Computed values

compound, space group, functional, cell volume per atom [Å³ per atom], measured
InNaO6Si2, "C2/c, no. 15", r²SCAN, 11.6, volume = 11.59 Å³/atom (diffraction)